How well do first-principles methods describe C10H24Br6Ga2P2 (P-1)?

Volume: experiment: 13.21 Å³/atom (120 K, diffraction) | calculated: r2SCAN+rVV10 12.77 Å³/atom